First-principles data

Within r²SCAN, Mg as a dilute alloying solute in tetragonal TiTaC2 [P4/mmm, #123] is found to have a ΔH_sol(Mg on C site) of 5.30 eV, a solution energy of Mg on the C site at saturation of 5.30 eV and a volume change per Mg atom substituting for C of 11.7 Å³.

Within HSE06, La2CuInSe5 [Pnma] is found to have a theoretical band gap E_g of 1.4 eV.

cubic Cs2NaSmF6 [Fm-3m, #225] was studied in r²SCAN, where its shear elastic modulus equals 20 GPa and its Young modulus equals 51 GPa.

SrSnO2 [P21/m] was studied in rev-vdW-DF2, where its ΔH_f equals -2.2 eV/atom.

rhombohedral Ca2Pd3Ge [R-3m, #166] was studied in r²SCAN, where its mass per unit volume equals 6.99 g/cc, its formation energy with respect to competing phases equals -17 meV atom⁻¹, its crystal binding energy relative to isolated atoms equals 4.20 eV/atom and its DOS at E_F equals 0.26 per eV per atom.

cubic La2Sn2O7 (lanthanum stannate) [Fd-3m, #227] was studied in HSE06, where its theoretical band gap E_g equals 4.5 eV. In experiments on La2Sn2O7 (Fd-3m), the band gap is 4.3 eV (pyrochlore).

Within r²SCAN, a (100)-oriented surface of monoclinic HfZr4N [C2/c, #15] (remark: on (100), next to Zr) is found to have an energy of dissociatively adsorbed H2O with adjacent fragments, using the r²SCAN functional of -3.50 eV.

Within r²SCAN, a (210)-oriented surface of orthorhombic Ga4SnO7 [Pmn2_1, #31] is found to have an ionization energy of 6.4 eV.

tetragonal BaCa3Ti4O12 [P4/mmm, #123] was studied in r²SCAN, where its mass per unit volume equals 4.52 g/cc, its formation energy with respect to competing phases equals 55 meV atom⁻¹ and its crystal binding energy relative to isolated atoms equals 6.44 eV/atom.

tetragonal Tb4CBi2 [I4/mmm, #139] was studied in r²SCAN, where its ΔH_f equals -0.8 eV/atom.

rhombohedral Ba2PtGa [R3m, #160] was studied in r²SCAN+rVV10, where its mass per unit volume equals 6.00 g/cc, its formation energy with respect to competing phases equals 28 meV atom⁻¹, its crystal binding energy relative to isolated atoms equals 4.08 eV/atom and its DOS at E_F equals 0.80 per eV per atom.

Within r²SCAN+U, Ca2Ni3O8 [C2/m] is found to have a surface V_O formation energy of 0.57 eV.

The (111) surface of Hg2I3Br [Cm] was studied in r²SCAN+rVV10, where its surface energy equals 0.1 J m-2.

La3ScO6 [Ia-3] was studied in r²SCAN, where its average volume per atom equals 17 A^3/atom.

Within r²SCAN+rVV10, triclinic P4S3I2 (tetraphosphorus trisulfide diiodide) [P-1, #2] is found to have a theoretical band gap E_g of 2.2 eV.

2H-silver cobalt oxide was studied in r²SCAN+rVV10, where its average volume per atom equals 11 A^3/atom.

BaBiO2(NO3) [Cm] was studied in HSE06, where its theoretical band gap E_g equals 3.4 eV.

A (10-10)-oriented surface of hexagonal Zr5FeSb3 [P6_3/mcm, #193] was studied in r²SCAN (remark: on (10−10), nearest to Zr), where its dissociation barrier of adsorbed H2O (r2SCAN) equals 0.60 eV and its r2SCAN TS energy for H2O dissociation relative to the gas-phase molecule and clean surface equals -0.464 eV.

Within r²SCAN, orthorhombic NaMoO2(AsO4) [Pna2_1, #33] is found to have a mass per unit volume of 4.29 g/cc, a formation energy with respect to competing phases of 48 meV atom⁻¹ and a crystal binding energy relative to isolated atoms of 4.75 eV/atom.

triclinic Y13Co2 [P-1, #2] was studied in r²SCAN, where its compression modulus equals 39 GPa.

cubic MgS2 [Pa-3, #205] was studied in r²SCAN, where its ΔH_f equals -1.1 eV/atom.

A (110)-oriented surface of orthorhombic WNi2 [Immm, #71] (spin-unpolarized) was studied in r²SCAN, where its electron work function equals 5.1 eV.

Within r²SCAN+rVV10, B1 yttrium nitride is found to have a mass per unit volume of 5.86 g/cc, a formation energy with respect to competing phases of -345 meV atom⁻¹ and a crystal binding energy relative to isolated atoms of 6.60 eV/atom. In the lab, YN (Fm-3m) shows a density of 5.887 g/cm³ (X-ray) and a cohesive energy of 1197 kJ/mol (heats of formation).

Within HSE06, tetragonal Cd5OS4 [I-4m2, #119] is found to have a theoretical band gap E_g of 1.7 eV.

tetragonal ScIn2Sn [P4/mmm, #123] was studied in r²SCAN, where its total magnetic moment per atom equals 0.0 μ_B/atom.

Within r²SCANh, Cu16Hg6InGe8SbS32 [Cm] (no spin) is found to have an average volume per atom of 20 A^3/atom.

Within r²SCAN, cubic Ca4Ru6O19 [I23, #197] is found to have a total magnetic moment per atom of 0.0 μ_B/atom.

CuAlTe2 [I-42d] was studied in r²SCAN+rVV10, where its theoretical band gap E_g equals 1.7 eV. In the lab, it shows a band gap of 2.06 eV.

The (11-2) surface of AsSe2 [C2/m] was studied in r²SCAN+rVV10, where its surface energy equals 0.3 J m-2.

The (001) surface of Mo2BeB [Amm2] was studied in r²SCAN, where its surface energy equals 3.0 J m-2.

The point defect V_Cu^0 in cubic SmCu4Ag [F-43m, #216] was studied in r²SCAN (remark: 4f moments left out), where its change in net magnetic moment per vacancy equals 0.00 μB.

A (310)-oriented surface of antiperovskite Sc3AlC [Pm-3m, #221] was studied in r²SCAN, where its surface energy equals 1.9 J m-2.